First-principles data

Within mBJ, wolframite-type ZnWO₄ ((100) biaxial strain, ε = +1%) is found to have a computed smallest direct gap of 3.984 eV.
Within DFT (PBE), Na2SeO in P-6m2 is found to have a computed smallest direct gap of 0.352 eV.
GaAl₅P₆ in Cm (-2.4% uniaxial deformation along [010]) was studied in HSE06@PBE, where its computed smallest direct gap equals 2.362 eV.
Ba₃Ti₂SnO₉ in Cmmm (+2.4% uniaxial deformation along [100]) was studied in optB88-vdW, where its computed smallest direct gap equals 2.350 eV.
Within DFT-LDA, CaZn2S2Se in Imm2 is found to have a computed smallest direct gap of 1.675 eV.
ordered MoSe₀.₅Te₁.₅ in P3m1 was studied in rVV10, where its computed smallest direct gap equals 0.736 eV.
An atomically thin sheet of SnGeBi₄Te₈ (+2% uniaxial strain along the shortest lattice vector, other dimensions fixed) was studied in hybrid DFT (HSE06), where its computed smallest direct gap equals 1.258 eV.
When unstrained Zn2SiO4 (willemite, R-3) is measured, the band gap is 5.4 eV. Within DFT (PBE), Zn₂SiO₄-II (+2.4% uniaxial deformation along [001]) is found to have a computed smallest direct gap of 2.811 eV.
GaBNP in P3m1 was studied in hybrid DFT (HSE06), where its computed smallest direct gap equals 1.345 eV.
Within DFT (PBE), Pb2Zn2TeSe3 in Fmm2 is found to have a computed smallest direct gap of 0.742 eV.
GaBP₂ in R3m (in the InBP₂ lattice) was studied in DFT (PBE), where its computed smallest direct gap equals 0.738 eV.
Within DFT (PBEsol), ScZnInO₄ in R3m is found to have a computed smallest direct gap of 1.860 eV.
Within DFT (PBE), SnHf3O8 in P3m1 (+1.5% biaxial strain in the (0001) plane) is found to have a computed smallest direct gap of 3.892 eV.
When GaTe0.5Se0.5 (alloy, monoclinic, C2/m) is measured, the band gap is 1.8 eV (nanostructure, photoluminescence). ordered GaTe₀.₅Se₀.₅ in P6̄m2 was studied in hybrid DFT (HSE06), where its computed smallest direct gap equals 0.887 eV.
ScSbSe₃ in Cm (pressurized to 1 GPa) was studied in DFT-LDA, where its computed smallest direct gap equals 0.541 eV.
Within DFT (PBE), K₃Ag₃Bi₂ in P6̄m2 (remark: doubtful: the gap is so narrow that the bands may be crossed or inverted) is found to have a computed smallest direct gap of 0.024 eV.
In the lab, unstrained MgTe (β, wurtzite, P63mc) shows a band gap of 3.49 eV (direct). wurtzite MgTe in P63mc (+2.4% biaxial strain in the (11-20) plane, other dimensions held) was studied in DFT-LDA, where its computed smallest direct gap equals 1.867 eV.
PbGeC₂ in P4̄m2 (-1% uniaxial deformation along [110]) was studied in DFT (r2SCAN), where its computed smallest direct gap equals 0.474 eV.
ScYAlN₃ in P3m1 was studied in GW (G0W0 from PBE), where its computed smallest direct gap equals 2.353 eV.
Within HSEsol, Zn₃InAlO₆ in R3m ((0001) biaxial strain, ε = +0.5%) is found to have a computed smallest direct gap of 2.979 eV.
Within HSE06@PBE, SrPbZr2O6 in Pmm2 is found to have a computed smallest direct gap of 4.737 eV.
TaSbO₅ in P2/m ((001) biaxial strain, ε = +1.6%) was studied in DFT (r2SCAN), where its computed smallest direct gap equals 1.365 eV.
Within HSE06@PBE, CsAuBr₂Cl in Cm (remark: doubtful: the step to a band edge, which was taken from another method's bands, may not hold here) is found to have a computed smallest direct gap of 0.697 eV.
Cd₅Zn₃S₄Se₄ in Cm was studied in HSE06+D3(BJ), where its computed smallest direct gap equals 1.799 eV.
MoAsF in R3m (+2.25% strain along the [11̄00] axis, no transverse cell relaxation) was studied in GW (G0W0 from PBE), where its computed smallest direct gap equals 1.831 eV.
zircon-type ScPO₄ in I4₁/amd (-0.75% uniaxial deformation along [110]) was studied in hybrid DFT (HSE06), where its computed smallest direct gap equals 7.146 eV.
Within PBEsol+D3, ordered Ge₀.₂₅Si₀.₇₅O₂ in Immm (pressurized to 4 GPa) is found to have a computed smallest direct gap of 3.799 eV.
In the lab, GaAl3O6 (alloy, R-3c) shows a band gap of 7.88 eV (film, XPS energy-loss onset). GaAl3O6 in R3 (+4.5% uniaxial strain along [0001]) was studied in PBE0@PBE, where its computed smallest direct gap equals 6.996 eV.
Hf₂Pt₂S₇Se in Cm (in the Hf₂Sn₂S₇Se lattice) was studied in PBE0, where its computed smallest direct gap equals 2.533 eV.
MgCdSn₂O₆ in R3 ((0001) biaxial strain, ε = +1%) was studied in PBEsol+D3, where its computed smallest direct gap equals 1.654 eV.
Within PBE0@PBE, CHfSiO₆ in P1 is found to have a computed smallest direct gap of 7.513 eV.
NaScF₄ in P6̄ ((112̄0) biaxial strain, ε = +2%) was studied in DFT-LDA, where its computed smallest direct gap equals 5.853 eV.